formula; space group; system; method; remark; net magnetization [Bohr magnetons per atom]; measured
tetragonal Ni₁₂HgAl₃; #123; -; r2SCAN; -; 0.25; -
monoclinic Cr₂V₃O₉; #9; -; r2SCAN; -; 0.64; -
orthorhombic CrVO₄; #63; -1.5% uniaxial strain along [001], other dimensions held; SCAN; -; 0.50; -
monoclinic VPtS₂Se₂; #12; -; PBE+D3(BJ); -; 0.19; -
orthorhombic Mn₂CoNi; #47; at 8 GPa; PBE; -; 0.00; -
orthorhombic Fe₂AgCo; #65; on the lattice of Fe2RhCo; PBE; -; 1.75; -
tetragonal Mn₆CuAlC₂; #123; -; r2SCAN; -; 1.92; -
rhombohedral CaCo₄O₈; #166; -; PW91; -; 0.15; -
tetragonal ordered CoSi₀.₅Ge₀.₅; #123; -1% uniaxial strain along [110]; LDA (VWN); -; 0.23; -
tetragonal YMnTlO₄; #129; -; PBE+U; -; 0.43; -
tetragonal Mg₃FeTe₄; #115; -; LDA; -; 0.00; -
cubic RhCo; #227; -; r2SCAN; -; 1.25; -
cubic Be₂MnCo; #225; -; PBE; -; 0.75; -
Fe2Mo; P63/mmc; -; RPBE; doubtful; 0.38; -
Fe4CoNi5; P4/mmm; on the lattice of Fe4CoPt5; AM05; -; 1.67; -
orthorhombic CoFe₂; #69; -2% biaxial strain in the (001) plane; PBEsol; -; 2.26; -
orthorhombic Na₄Ni₂O₅; #70; -; PBE+U; -; 0.00; -
tetragonal RuWO₅; #107; +2.25% shear strain between [100] and [001]; PBEsol; -; 0.13; -
trigonal CuCo₂Ni; #156; on the lattice of IrCo2Ni; PBE; -; 0.97; -
NaVOH3; P-1; on the lattice of NaNbOH3; WC; -; 0.17; -
trigonal Ni₂CuAs; #165; -; PBE; -; 0.00; -
tetragonal V₂MnFe; #123; -; vdW-DF-cx; -; 0.12; -
EuGe2; P-3m1; -; PBEsol; -; 2.30; -
D022 VPt₃; -; -2% uniaxial strain along [110]; PBE; -; 0.14; unstrained VPt3 (I4/mmm): saturation moment per atom 0.025 μB (4.2 K, high-field magnetization to 150 kOe)